According to PBE+D3(BJ), an ultrathin sheet of monoclinic HfVSe2Te2 in Pm (2L) (remark: doubtful) has a work function Φ of 5.12 eV.
At the DFT-r2SCAN level, a sheet of Sn3Ge3H2 shows a work function Φ of 4.32 eV.
According to DFT-PBE, the orthorhombic Fe2CoAu (110) surface in Pmmm (d_slab = 8.7 Å) has a work function Φ of 4.82 eV.
According to DFT (LDA), the trigonal Co2NiSi6 (10-10) surface in P-3m1 (d_slab = 9.8 Å) has a work function Φ of 5.19 eV.
According to DFT-PBE, a (10-10)-oriented surface of sudburyite (PdSb) in P63/mmc (d_slab = 10.7 Å) has a work function Φ of 4.55 eV.
At the DFT-PBE level, the (100) surface of HfNi2Si2 in I4/mmm (5.6 Å film) shows a work function Φ of 4.61 eV.
According to DFT-PBE, the rock-salt TaC (001) surface (d_slab = 11.2 Å) has a work function Φ of 3.60 eV. When it is measured, the work function is 4.3 eV ((001) face, experiment quoted from Aizawa).
According to DFT-PBE, a (100) film of WGeSi (about 8 Å thick, with Pd for the outermost Ge) has a work function Φ of 4.63 eV.
At the DFT-PBEsol level, the (010) surface of PdSe2 in Pa-3 (9.4 Å film) shows a work function Φ of 4.82 eV. When PdSe2 (puckered pentagonal layered, Pbca) is measured, the work function is 4.88 eV (film, 20 layers, Kelvin probe force microscopy).
At the DFT-PBE level, the monoclinic CuAl4 (001) surface in C2/m (d_slab = 17.8 Å) shows a work function Φ of 4.22 eV.
According to DFT-PBEsol, the cubic RuGe2 (111) surface in Fm-3m (d_slab = 10.2 Å) has a work function Φ of 4.55 eV.
According to DFT-PBE, the orthorhombic TiIrO4 (100) surface in Cmmm (d_slab = 6.4 Å) has a work function Φ of 5.63 eV.